In$_3$Ir$_2$Rh$_4$S$_4$Sb in P2 by the study of doping limits (r2SCAN, against HSE06's band edges) => p-type Fermi-level pinning energy above the valence-band maximum -0.50 eV, n-type doping limit below the conduction band minimum 0.58 eV
Cl$_9$Cu$_2$H$_4$Li$_2$Mg$_2$P in P1 by DFT-HSE06 => calculated direct band gap 4.49 eV
CaO$_5$Ti$_2$ in P2$_1$, put: donor, on: anion, density: saturated, kelvin: 300, level: hse06-edges by py-sc-fermi, on r2SCAN's energies with HSE06's band edges (remark: or more) => log10 of the dissolved n-type dopant concentration (atoms/cm³) 21.4
B$_{16}$N$_{16}$O$_6$Ti$_3$ in P$\bar{3}$ by DFT-r2SCAN => formation energy from the elements -1.76 eV/atom
BiGd$_3$O$_6$ in R$\bar{3}$ by DFT-HSE06 => calculated direct band gap 4.21 eV
Be$_2$CdMg$_2$Te$_5$ in C2, P at the Te position (P$_\text{Te}$) by the study of a defect (r2SCAN+rVV10, against HSE06's band edges, with one trapped carrier's self-interaction removed) => defect formation energy at mid-gap under the most favorable growth conditions 0.47 eV
Ag$_2$HfO$_3$ in C2/m by r2SCANh => cell volume per atom 15.0 Å^3/atom
La$_2$NO in P4/mmm by DFT-r2SCAN => G-modulus 70 GPa, modulus of elasticity 180 GPa
Ba4Mn4MoO3(PO4)(P2O7)3 in P1 by r2SCAN+U, without spin-orbit coupling, averaged at 300 K, over all directions (remark: or more) => mean hole effective mass m$_h$* 50.00 m₀
beta-MoSi2 in P6222 by DFT-r2SCAN => magnetic moment per atom 0.00 μ_B/atom
AuCs$_4$I$_3$ in Im$\bar{3}$m by r2SCAN+rVV10 => cell volume per atom 44.9 Å^3/atom
magnesium telluride (MgTe) in P$\bar{3}$m1 by DFT-HSE06 => calculated direct band gap 2.70 eV, calculated band gap with SOC 2.54 eV; vs experimental value: MgTe (F-43m): band gap = 3.6 eV; MgTe (phase not stated): band gap = 3.49 eV